[LDA] AlB3P2As2 (space group R3m), (11-20) surface plane, 6.8 Å thick layer: conduction band minimum below the vacuum level = 4.9 eV
[PBEsol] Ti2HfCN2 (space group Imm2), (010) surface plane, 6.5 Å thick layer: surface energy = 1.7 J/m2
[PBE] NiGa2S4, Sn atom occupying a Ga lattice site (Sn_{Ga}) in a sheet, 1 in every 8 substituted (remark: not the ground state): substitution energy E_sub = 1.7 eV
[PBE] TaC, (11-20) thin film, film thickness ~11 Å: vacuum work function = 3.7 eV
[PBEsol] polar orthorhombic ZrO2, (100) surface plane, 5.3 Å thick layer: conduction band minimum below the vacuum level = 3.6 eV [experimental value: ZrO2 (phase not stated): electron affinity = 2.5 eV]
[PBEsol] AuAg3 (space group P63/mmc), (0001) surface plane, 4.7 Å thick layer: vacuum work function = 4.9 eV
[HSE06] anatase TiO2 (space group I41/amd), (110) surface, 6.7 Å film: calculated bandgap = 3.7 eV [experimental value: bulk TiO2 (anatase, I41/amd): band gap = 3.2 eV]
[PW91] stishovite (SiO2) (space group P42/mnm), (001) surface, 6.7 Å film: conduction band minimum below the vacuum level = 4.7 eV [experimental value: SiO2 (amorphous): electron affinity = 0.9 eV (300 K, approximate)]
[PBEsol] Ba2ZrSnO6 (space group Fm-3m), neutral Zr on the Ba site (Zr_{Ba}), 40-site supercell: largest local spin magnetic moment μ_spin = 0.837 μB
[HSE06@PBE] PAsO4 (space group Pnma), atomically thin sheet, 2 ML: calculated bandgap = 6.1 eV
[r2SCAN] YScInN3 (space group I4mm), neutral N vacancy defect (Vac_{N}) (next to 1 In, 4 Sc and 1 Y), 30-site supercell (remark: doubtful): total magnetic moment per cell = 0.123 μB, largest local spin magnetic moment μ_spin = 0.013 μB
[r2SCAN] Sc3YAl2N6 (space group Pmm2), O substituting for N (site 3 of 6), 8.33% O: lattice constant a = 3.099 angstrom, b lattice parameter = 4.548 angstrom, unit-cell edge length c = 9.376 angstrom, average distance from the dopant site to its 6 nearest neighbors = 2.259 angstrom, change in average atomic volume = -0.386 %
[r2SCAN] Sc2InGa2N5 (space group R3m): lattice constant a = 3.154 angstrom, unit-cell edge length c = 37.91 angstrom
[vdW-DF-C09] Ga2AlAs3 (space group Imm2), (010) surface plane, 12.2 Å thick layer (remark: doubtful: it includes the strain energy of another functional's geometry): surface energy = 0.8 J/m2
[LDA] InVC2 (space group R3m), (11-20) surface, 6.8 Å film: E_vac − E_VBM = 4.3 eV
[rev-vdW-DF2] HfTiN2 (space group P4/mmm), (110) surface plane, 8.8 Å thick layer: electronic DOS in a window of about ±0.2 eV centered on the Fermi energy = 0.524 states/eV per atom
[PBE] TiTaRu2 (space group P4/mmm), (110) surface plane, 4.3 Å thick layer (remark: doubtful): electronic DOS in a window of about ±0.2 eV centered on the Fermi energy = 0.797 states/eV per atom
[HSE06] PbTe (space group P63/mmc), (010) surface plane, 11.6 Å thick layer: conduction band minimum below the vacuum level = 4.2 eV [experimental value: PbTe (Fm-3m): electron affinity = 4.7 eV]
[PBEsol] AlB2P2As (space group Imm2), (010) surface plane, 3.4 Å thick layer: calculated bandgap = 0.0 eV
[PET-OMAD-S (machine-learned potential)] HfSnS2Se2 (space group Cm): ΔH_f = -0.9 eV atom⁻¹
[PBE] tetragonal LaOCl (space group P4/nmm), (100) surface, 10.2 Å film (remark: doubtful: it includes the strain energy of another functional's geometry): surface energy = 0.7 J/m2
[r2SCAN] Si5CGe4 (space group R3m), (11-20) surface plane, 7.5 Å thick layer: electronic DOS in a window of about ±0.2 eV centered on the Fermi energy = 0.208 states/eV per atom
[r2SCAN] In3P2As (space group P3m1), (11-20) surface plane, 6.3 Å thick layer: average nearest-neighbor distance = 2.551 angstrom, slab thickness d between the centres of the outermost atoms = 4.854 angstrom, separation of the closest pair of atoms = 2.514 angstrom
[LDA] TiSnF8 (space group Cmmm), atomically thin sheet, 1-layer slab: E_vac − E_VBM = 11.0 eV
[PBE] Ag2Tl2AsCl (space group Pmn21), (100) surface plane, 6.9 Å thick layer: surface energy = 0.2 J/m2
[PBEsol] Ge: lattice constant a = 5.688 angstrom, crystallographic density D_x = 5.242 g/cm3, average nearest-neighbor distance = 2.463 angstrom, avg. distance from Ge to its 4 NNs = 2.463 angstrom [experimental value: a = 5.66 Å (298 K), density = 5.323 g/cm³ (at STP)]
[LDA] TiS3 (space group P21/m), sheet, 1 layer: calculated lowest direct band-gap energy E_dir = 0.188 eV [experimental value: bulk TiS3 (P21/m): band gap = 1.0 eV]
[WC] C15 CaAl2 (space group Fd-3m): electronic DOS in a window of about ±0.4 eV centered on the Fermi energy = 0.517 states/eV per atom
[LDA] Fe3Ni5 (space group P2/m): avg. distance from Ni to its 12 NNs = 2.439 angstrom
[AM05] MnFeTe2 (space group P-3m1), (10-10) surface plane, 10.6 Å thick layer: magnetic moment per atom = 1.3 μB per atom
[r2SCAN] Zr4Ru2N (space group Fd-3m), W substituting for Zr (6-fold site), 1 in 16: lattice constant a = 12.33 angstrom, average distance from the dopant site to its 6 nearest neighbors = 2.607 angstrom, change in average atomic volume = -0.917 %
[LDA] HfZrO4 (space group P21) (remark: doubtful): harmonic average of the effective mass of holes over crystal directions = 2.857 m₀